First-principles data

Crystal & Space group & Case & Theory & Result & expt. \\
\hline
SnGe & Pmma & - & DFT (PBEsol) & ΔHf 0.06 eV atom⁻¹ & - \\
ferroelectric orthorhombic HfO2 & - & zirconium-for-hafnium substitution, with 25% zirconium & HSE03 & calculated widest band gap in the vicinity of the Fermi level 5.401 eV; calculated electronic gap between occupied and empty levels 5.401 eV & undoped HfO2 (amorphous): band gap = 5.7 eV (electron energy loss spectroscopy) \\
Pt7Au & Fm-3m, cubic & - & DFT (r2SCAN) & cell volume per atom 15.5 Å³/atom & - \\
Sr2OS & R-3m, rhombohedral & (11-20) facet, thickness t = 5.9 Å & DFT (PBE) & specific surface energy 0.80 J m-2 & - \\
Hf2TaNbC4 & C2/m & (010) surface, 6.4 Å film & AM05 & calculated energy gap 0.00 eV & - \\
Al3As2Sb & I-4m2, tetragonal & (100) facet, thickness t = 4.2 Å & DFT (PBE) & specific surface energy 0.51 J m-2 & - \\
stishovite (SiO2) & P42/mnm & - & PBEsol+D3(BJ) & calculated widest band gap in the vicinity of the Fermi level 5.223 eV; calculated electronic gap between occupied and empty levels 5.223 eV & optical gap = 8.75 eV (single crystal, 290 K, optical absorption threshold) \\
Sc4Co7Ge6 & Im-3m & neutral Ge vacancy, 34-atom cell, from the pure elements & DFT-LDA & defect formation enthalpy ΔHf 3.60 eV & - \\